Computed values

- ordered BeZn1.5Cd0.5Se1.5S0.5Te [P1, triclinic]: r²SCAN+SOC heat of formation -0.72 eV atom⁻¹
- LaCuO2 [P63/mmc, hexagonal], biaxially strained by +1% in the (0001) plane: HSE06 computed Eg 3.83 eV
- KMgBiBr6 [P312, trigonal]: PBEsol (remark: doubtful) hole conductivity effective mass (directional harmonic mean) 5.806 m0
- WRhCu4 [F-43m, cubic]: SOGGA DOS within ~0.2 eV of EF 0.617 states/eV per atom
- ordered CaSe0.8Te0.2 [I4/m, tetragonal]: r2SCAN heat of formation -2.22 eV atom⁻¹
- BaSe [P63/mmc, hexagonal]: PET-OMAD-S (machine-learned potential) (remark: without LO-TO splitting) ω_max(Γ) 147 cm⁻¹ [measured: BaSe (Fm-3m): highest zone-centre phonon 100 cm⁻¹ (infrared reflection TO mode)]
- bixbyite Al2O3: HSE06 lowest zone-centre optic mode frequency (negative when imaginary) 247.3 cm⁻¹
- L12 TiCo3: LDA DOS within ~0.2 eV of EF 1.194 states/eV per atom, average vF 2.439 10⁵ m/s, spin polarization near the Fermi level -56.40 %, max. atomic spin moment ms 0.993 μ_B
- β-TeO3, biaxially strained by +1.2% in the (0001) plane: LAK energy relative to the unstrained structure 1.001 meV atom⁻¹, ⟨σ∥⟩ (tension positive) 1.784 GPa
- Mg4AuTl [I422, tetragonal]: SCAN heat of formation -0.32 eV atom⁻¹
- Hf2MoPd [P4/mmm]: PET-MAD-S 1.6 (machine-learned potential) C44 53.71 GPa, νH 0.340, aggregate compressional wave velocity VP 4.006 km/s, polycrystalline transverse sound velocity 1.971 km/s, θD^el 250.7 K
- TiP2O6F2 [P-3m1, trigonal], biaxially strained by -1.5% in the (0001) plane: optB88-vdW (remark: doubtful: it relaxed to a cell whose proportions differ from the given one's by over 8%) energy relative to the unstrained structure 4.597 meV atom⁻¹, ⟨σ∥⟩ (tension positive) -3.680 GPa
- Co2Zn2Ge [P-3m1, trigonal]: HISS lowest zone-centre optic mode frequency (negative when imaginary) -90.20 cm⁻¹
- monoclinic wolframite ScNbO4: mBJ computed Eg 4.19 eV [measured: band gap 4.8 eV (monoclinic wolframite-type, powder, UV-vis diffuse reflectance)]
- ordered Mg0.75Zn0.25O [P4/mmm, tetragonal]: B1WC computed minimum vertical band gap 5.117 eV
- RaAsH [R3m]: HSE06 computed Eg 1.57 eV
- ScAl5N6 [P3m1]: PBEsol lowest zone-centre optic mode frequency (negative when imaginary) 85.95 cm⁻¹, average high-frequency dielectric constant 5.088, lattice thermal conductivity (κxx + κyy + κzz)/3 at 300 K 98.94 W/(m·K), phonon thermal conductivity κph in the plane normal to c at 300 K 129.5 W/(m·K), mean phonon thermal conductivity κph at 300 K, excluding phonon-isotope scattering 99.03 W/(m·K), directionally averaged long-wavelength refractive index 2.256
- HfCuGe [P-6m2, hexagonal], constrained to the HfCuSn lattice: PBEsol DOS within ~0.2 eV of EF 0.435 states/eV per atom, orientationally averaged unscreened plasma frequency 2.363 eV, in-plane Drude plasma frequency 2.263 eV, c-axis unscreened plasma energy 2.551 eV, ρ0λ averaged over transport directions 28.82 10⁻¹⁶ Ω m², ρλ figure of merit for basal-plane transport 30.97 10⁻¹⁶ Ω m²
- ordered In0.25Al0.75As0.75Sb0.25 [P3m1, trigonal]: r2SCAN unit-cell edge length a 4.167 Å, c-axis lattice parameter 13.74 Å, calculated density 4.358 g/cc, mean distance to the closest neighbouring atom 2.513 Å
- LuBS3 [C2/m, monoclinic]: PBEsol bulk modulus K 84 GPa
- CaSc2O4 [P21/m, monoclinic]: rigid-ion Morse (force field) (remark: without LO-TO splitting) ω_max(Γ) 795 cm⁻¹
- SrCu2F6 [P-31m, trigonal]: r²SCAN0 volume 13.9 A^3/atom
- Ni2SnIn [P4/mmm, tetragonal]: HSE12s bulk modulus K 133 GPa
- Ba3HfTi2O9 [P-3m1]: PBEsol (remark: doubtful) hole conductivity effective mass (directional harmonic mean) 1.186 m0
- Nb4V3WAl4 [P2/m, monoclinic]: MACE-MPA-0 (machine-learned potential) bulk modulus K 140 GPa
- CaMg2Cu3 [P4/mmm]: PBEsol DOS within ~0.2 eV of EF 0.407 states/eV per atom
- HfNbMoN3 [P312, trigonal]: r²SCAN+rVV10 heat of formation -1.18 eV atom⁻¹
- Y3Ag2In [P4/mmm, tetragonal]: r2SCAN volume 24.8 A^3/atom
- GaAl4PAs4 [Imm2], at 6 GPa: PBEsol volume 20.8 A^3/atom
- V10InGa [C2/m]: MACE-MPA-0 (machine-learned potential) modulus of rigidity (Hill average) 59.12 GPa, polycrystalline Young's modulus (Hill) 155.9 GPa, frequency of the highest optical mode at Γ in the computed cell 277.4 cm⁻¹, E_mix (ref. V5In and V5Ga, both Cmmm) 14.01 meV atom⁻¹, νH 0.319, aggregate compressional wave velocity VP 5.719 km/s
- MoCo3 [Pmmn, orthorhombic]: PBEsol+SOC net magnetization 0.30 μB per atom
- TaNiSi4 [R-3m, rhombohedral]: r2SCAN DOS within ~0.2 eV of EF 0.414 states/eV per atom, modulus of rigidity (Hill average) 79.04 GPa, polycrystalline Young's modulus (Hill) 204.1 GPa, C11 236.4 GPa, C12 126.4 GPa, C13 99.04 GPa